First-principles data

According to optB88-vdW, the (100) facet of In<sub>6</sub>GaSn<sub>2</sub> [C2/m] (6.2 Å film) has a vacuum work function of 4.30 eV.

At the HSE06 hybrid DFT level, MgRh<sub>4</sub>Zn<sub>2</sub>Ge [P4/mmm] shows a calculated VBM–CBM gap of 0.00 eV.

According to GGA-PBEsol, a Cu substitutional on Co in Mn<sub>2</sub>CoAl<sub>2</sub>B<sub>2</sub> [Cmmm] (1 in 5) has an electronic DOS in a window of about ±0.4 eV centered on the Fermi energy of 0.573 states/eV per atom, a near-E<sub>F</sub> spin polarization of 7.39 %, a total magnetization of the cell of 2.836 μ_B and a highest spin magnetic moment among all atomic sites of 0.303 μ_B.

At the MACE-MPA-0 (machine-learned potential) level, a Tl substitutional on Hg in Mg<sub>2</sub>HgSe<sub>3</sub> [Cc] (1 in 6) shows a substitution energy E<sub>sub</sub> of 0.26 eV.

According to GGA-PBEsol, a neutral Ag vacancy (site 1 of 2) in LiAg3I4 [I-42m] (32-atom cell, from the pure elements) has a defect formation enthalpy ΔH<sub>f</sub> of 0.69 eV.

At the r2SCAN+D3(BJ) level, the (010) facet of Y<sub>2</sub>Rh<sub>2</sub>In [Immm] (11.6 Å film) shows a vacuum work function of 3.68 eV.

At the OFR2 level, Rh12CoNi3 [P4/mmm] shows an electronic DOS in a window of about ±0.4 eV centered on the Fermi energy of 1.370 states/eV per atom, a near-E<sub>F</sub> spin polarization of -7.96 % and a highest spin magnetic moment among all atomic sites of 1.934 μ_B.

At the HSE06 hybrid DFT level, the (11-20) facet of YTlSeTe [P-6m2] (6.3 Å film) shows a calculated minimum vertical band gap of 2.029 eV.

At the optB88-vdW level, a neutral Mg-on-Al antisite in CaMgAl4 [F-43m] (48-atom cell) shows an electronic DOS in a window of about ±0.4 eV centered on the Fermi energy of 0.527 states/eV per atom.

At the r2SCAN meta-GGA level, InAu<sub>2</sub>Sb [Pmma] shows an electronic DOS in a window of about ±0.4 eV centered on the Fermi energy of 0.363 states/eV per atom.

At the r2SCAN meta-GGA level, a neutral Ti vacancy (site 3 of 3) in Ti3Pd4Al [Pmma] (32-atom cell) shows an electronic DOS in a window of about ±0.4 eV centered on the Fermi energy of 0.748 states/eV per atom, a near-E<sub>F</sub> spin polarization of 26.44 %, a total magnetization of the cell of 8.858 μ_B and a highest spin magnetic moment among all atomic sites of 0.822 μ_B.

At the MACE-MPA-0 (machine-learned potential) level, Sr<sub>2</sub>ZnGa<sub>2</sub> [C2/m] shows a bulk modulus B<sub>0</sub> of 32 GPa.

According to r2SCAN meta-GGA, Ni substituting for Hg in stannite Cu2HgGeS4 [I-42m] (1 in 4) has an a-axis lattice constant of 5.438 Å, a unit-cell edge length c of 10.47 Å, a mean distance between the dopant and its 4 nearest neighbours of 2.291 Å and a volume change per atom of -2.705 %.

At the HSE06 hybrid DFT level, a Zn substitutional on Nb in 1T-NbSe<sub>2</sub> [P-3m1] (1 in 9) shows an electronic DOS in a window of about ±0.4 eV centered on the Fermi energy of 0.367 states/eV per atom.

According to HSEsol, the (110) facet of bialkali antimonide CsK<sub>2</sub>Sb (9.1 Å film) has an ionization energy of 2.79 eV. Measurements on CsK2Sb (Fm-3m) find an ionisation energy of 1.9 eV (film, photoemission threshold).

At the rVV10 level, a Se substitutional on S (site 1 of 6) in Sb<sub>2</sub>S<sub>3</sub> [P-1] (1 in 24) shows a calculated maximum gap around the Fermi energy of 1.596 eV and a calculated energy of the lowest unoccupied state relative to the highest occupied state of 1.596 eV. Measurements on undoped Sb2S3 (orthorhombic, Pnma) find a band gap of 1.7 eV (300 K).

According to r2SCAN meta-GGA, the (110) facet of Ti<sub>5</sub>CrRh<sub>4</sub> [P4/mmm] (6.3 Å film) (remark: doubtful) has an electronic DOS in a window of about ±0.2 eV centered on the Fermi energy of 0.776 states/eV per atom.

At the r2SCAN meta-GGA level, Cd<sub>4</sub>HgSeTe<sub>4</sub> [Cm] shows an a-axis lattice constant of 7.921 Å, a b-axis lattice constant of 22.94 Å and a unit-cell edge length c of 4.594 Å.

At the mBEEF level, a Mn substitutional on Mo in orthorhombic MoO<sub>3</sub> (25% Mn) shows a total magnetization of the cell of 1 μ_B and a highest spin magnetic moment among all atomic sites of 0.992 μ_B.

At the HISS level, a 2D sheet of Li2UBr6 [P-31c, No. 163] (number of layers: 1) (remark: not the ground state) shows a conduction-band effective mass of 4.69 m_e.

At the GGA-PBEsol level, the (10-10) facet of Ni<sub>2</sub>Cu<sub>7</sub> [P-31m] (15.0 Å film) shows a surface energy of 2.21 J/m^2.

At the DFT-LDA level, Al substituting for Fe (15-fold site) in Fe5Si3 [P63/mcm] (1 in 20) (remark: doubtful) shows a total magnetization of the cell of 24.01 μ_B.

At the HSE12s level, Cs<sub>2</sub>PdS<sub>2</sub> [Immm] shows a calculated VBM–CBM gap of 2.38 eV.

According to r2SCAN meta-GGA, the neutral S vacancy in ordered ScSe<sub>0.5</sub>S<sub>0.5</sub> [P6<sub>3</sub>/mmc] (32-atom cell) has a mean outward NN displacement Δr around the defect of 0.016 Å and a maximum atomic displacement in the host lattice of 0.040 Å.